Computed values

| crystal | symmetry | system | functional | result | observed |
|---|---|---|---|---|---|
| InRb₃P₂ | Ibam | - | DFT-HSE06 | calculated lowest direct band-gap energy E_dir 1.267 eV | - |
| SnKFI₂ | P2₁/m | biaxial ε∥ = -1.5%, (001) plane | HSE06+D3(BJ) | calculated lowest direct band-gap energy E_dir 3.369 eV; strain energy per atom 1.443 meV atom⁻¹; direction-averaged in-plane stress σip (positive for tension) -0.530 GPa | - |
| barium titanate | P2₁/m | - | DFT-HSE06 | calculated lowest direct band-gap energy E_dir 5.723 eV | BaTiO3 (P4mm): smallest direct gap = 3.05 eV (298 K, optical absorption) |
| Au₂K₃Br | P4/mmm | - | HSE12 | calculated lowest direct band-gap energy E_dir 2.195 eV | - |
| Al₅AsSb₄ | Imm2 | - | DD-r2SCANH | calculated lowest direct band-gap energy E_dir 1.648 eV | - |
| Hg₃BeTeS₃ | R3m | - | DFT-HSE06 | calculated lowest direct band-gap energy E_dir 1.271 eV | - |
| Ge₂BiNbO₆ | R3 | - | TASK | calculated lowest direct band-gap energy E_dir 2.725 eV | - |
| BaMg2N2 | P-3m1 | at 12 GPa | DFT-PBEsol | calculated lowest direct band-gap energy E_dir 1.136 eV | - |
| Ga4TeSeS2 | Cm | -1% biaxial strain in the (100) plane | DFT (LDA) | calculated lowest direct band-gap energy E_dir 1.010 eV | - |
| SnGeBi₂Te₅ | R3m | +1.6% strain applied along the [11̄00] axis | r2SCAN0 | calculated lowest direct band-gap energy E_dir 0.910 eV | - |
| Bi₂Mg₄AsPO₁₂ | Amm2 | under 1.5 GPa pressure | optB88-vdW | calculated lowest direct band-gap energy E_dir 3.718 eV | - |
| cubic spinel Ge₂SiN₄ | - | biaxial ε∥ = +3%, (111) plane | DFT-HSE06 | calculated lowest direct band-gap energy E_dir 2.548 eV | - |
| CaMgTe2 | R-3m | - | DFT-PBEsol | calculated lowest direct band-gap energy E_dir 2.354 eV | - |
| PbCs₂Br₄ | C2/m | biaxial ε∥ = -1%, (010) plane | TM | calculated lowest direct band-gap energy E_dir 3.065 eV | - |
| ZnYSbO | P4/nmm | - | DFT-HSE06 | calculated lowest direct band-gap energy E_dir 1.217 eV; harmonic mean of the directional hole effective masses 0.290 m0 | - |
| SnCdZnMgSe₄ | I4̄ | - | DFT (LDA) | calculated lowest direct band-gap energy E_dir 1.699 eV | - |
| RhAgCs₂Cl₆ | P3̄m1 | - | DFT-r2SCAN | calculated lowest direct band-gap energy E_dir 1.730 eV | - |
| SrSnTe2 | R-3m | - | WC | calculated lowest direct band-gap energy E_dir 1.117 eV | - |
| wolframite-type MgMoO4 | P2/c | at 4 GPa | DFT-HSE06 | calculated lowest direct band-gap energy E_dir 4.125 eV | MgMoO4 (C2/m) at ambient pressure: band gap = 4.97 eV (single crystal, optical absorption edge) |
| BCl | P4₂/nmc | - | DFT-r2SCAN | calculated lowest direct band-gap energy E_dir 3.599 eV | - |
| Cd₄S₃Se | Cm | - | HSEsol | calculated lowest direct band-gap energy E_dir 1.787 eV | - |
| CaKI₂Br | P1 | biaxial ε∥ = +2%, (001) plane | DFT-HSE06 | calculated lowest direct band-gap energy E_dir 4.974 eV | - |
| Pb3Zn2Se5 | R3m | +2% biaxial strain in the (0001) plane, other dimensions held | DFT-HSE06 | calculated lowest direct band-gap energy E_dir 1.365 eV | - |
| CdMgS₂ | P4̄m2 | biaxial ε∥ = -1.2%, (001) plane | B3LYP | calculated lowest direct band-gap energy E_dir 3.439 eV | - |
| Mg₃CaO₂S₂ | C2 | - | DSH | calculated lowest direct band-gap energy E_dir 5.114 eV | - |
| Mg2Zn3O5 | R3m | - | DFT-r2SCAN | calculated lowest direct band-gap energy E_dir 1.869 eV | Zn0.6Mg0.4O (alloy, wurtzite, P63mc): optical gap = 4.35 eV (film, 298 K, direct-gap plot, excitonic edge, barrier layer, optical transmittance) |
| CsRbTe2 | Pmc21 | -2% biaxial strain in the (001) plane | DFT-HSE06 | calculated lowest direct band-gap energy E_dir 1.744 eV | - |
| LiTlZrF6 | P312 | +3% biaxial strain in the (0001) plane, other dimensions held | PBEsol0 | calculated lowest direct band-gap energy E_dir 7.832 eV | - |
| Hf3S5Se | Cm | - | HSE06+D3(BJ) | calculated lowest direct band-gap energy E_dir 1.636 eV; harmonic mean of the directional hole effective masses 0.530 m0; Voigt–Reuss–Hill shear modulus 32.60 GPa; Hill Young's modulus EH 78.81 GPa; polycrystalline Poisson's ratio ν (Hill average) 0.209 | Hf3S5Se (alloy, P-3m1): band gap = 1.73 eV (300 K, optical absorption edge) |
| zirconium disulfide | R3̄m | under 1.5 GPa pressure | HSEsol | calculated lowest direct band-gap energy E_dir 2.231 eV | - |
| calcium carbonate | Imm2 | - | DSH | calculated lowest direct band-gap energy E_dir 9.590 eV | - |
| ZnAl2O4 spinel | Fd-3m | -2.25% uniaxial strain along [111] | DD-PBE0 | calculated lowest direct band-gap energy E_dir 7.321 eV | - |